Crystal & Symmetry & Case & observed & Method & Remark & Result \\
\hline
MnCd3O4 & Pm-3m & - & - & DFT (PBE) & not the ground state; without LO-TO splitting & highest phonon wavenumber at q = 0 (without LO–TO splitting) 388 1/cm \\
ordered GaTe0.25Se0.5S0.25 & R3m & -1.5% uniaxial strain along [11-20] & - & PBE+D3(BJ) & - & strain averaged over the two transverse directions 0.354 % \\
LiCaMg2 & P4/mmm & +3.6% biaxial strain in the (001) plane & - & DFT (PBE) & - & strain component in the direction normal to (001) -2.830 % \\
K2Mn2O3 & P2_1/c & -0.75% biaxial strain in the (100) plane & - & DFT (PBE) & - & total magnetic moment per atom 1.43 μB/atom \\
In4SbAlAs5P & Cm & - & - & DFT (PBE) & - & calculated bandgap 0.00 eV \\
YScInN3 & P3m1 & - & - & AM05 & - & electron band mass 0.47 m0 \\
YSc2N3 & Immm & - & - & SevenNet-l3i5 (machine-learned potential) & - & lowest q = 0 optical phonon frequency ν_opt (minus sign if imaginary) 180.4 1/cm \\
moschelite (mercury(I) iodide) & - & - & - & r2SCAN+D3(BJ) & - & electron band mass 0.21 m0 \\
Li2V3SeO8 & R-3m & - & - & PBE+U & - & total magnetic moment per atom 0.36 μB/atom \\
GdRu4Sb12 & Im-3 & - & - & PBE+U & - & max. atomic spin moment ms 6.930 μ_B \\
niobium digermanide & Cmcm & - & - & PET-OMAD-S (machine-learned potential) & - & lowest q = 0 optical phonon frequency ν_opt (minus sign if imaginary) 66.63 1/cm \\
K4PbI6 & Pbam & - & - & MACE-MPA-0 (machine-learned potential) & - & Voigt–Reuss–Hill shear modulus 2.49 GPa; Hill-averaged Young's modulus 6.82 GPa; Poisson's ratio (Voigt–Reuss–Hill average) 0.371; speed of sound (longitudinal, polycrystalline) 1.785 km s⁻¹; polycrystalline shear wave velocity 0.808 km s⁻¹; θD from the mean sound velocity 76.50 K \\
Cu3In5Sn3Sb & Amm2 & - & - & revPBE+D3(BJ) & - & mean atomic volume 23.3 Å³ per atom \\
ordered Sn0.5Si2.5C & Cm & +3% biaxial strain in the (001) plane & - & r2SCAN meta-GGA & - & longest Si bond length in the first coordination shell 2.433 Å; strain component in the direction normal to (001) -1.847 % \\
Mg2ZnO3 & C2/m & - & - & r2SCAN meta-GGA & - & mean atomic volume 9.4 Å³ per atom \\
Rb2FCl & Pma2 & - & - & DFT (PBE) & - & mean atomic volume 33.1 Å³ per atom \\
NbTi3O8 & P2/m & +2% biaxial strain in the (010) plane & - & vdW-DF-cx & - & mean atomic volume 11.0 Å³ per atom \\
pyrite-type cobalt ditelluride & - & - & - & LAK & - & density of states within about 0.4 eV of the Fermi energy 0.657 states/eV per atom \\
Au2ScGaSe4 & P-3m1 & - & - & SevenNet-0 (machine-learned potential) & - & lowest q = 0 optical phonon frequency ν_opt (minus sign if imaginary) 10.20 1/cm \\
Si2CGe & R3m & +1.5% uniaxial strain along [11-20], other dimensions held & - & revPBE & - & density of states within about 0.2 eV of the Fermi energy 0.200 states/eV per atom \\
rhombohedral bismuth & - & - & volume = 35.07 Å³/atom (78 K, diffraction) & SevenNet-l3i5 (machine-learned potential) & - & mean atomic volume 36.9 Å³ per atom \\
Au4OS & P-43m & - & - & DFT (PBEsol) & - & lowest q = 0 optical phonon frequency ν_opt (minus sign if imaginary) 33.98 1/cm \\
ordered Sr0.5Ca0.5F2 & P4/mmm & - & - & WC & - & calculated direct gap Eg,dir 7.018 eV \\
luzonite-type In0.25Ga0.75P & P-43m & - & - & HSEsol & - & calculated bandgap 2.02 eV \\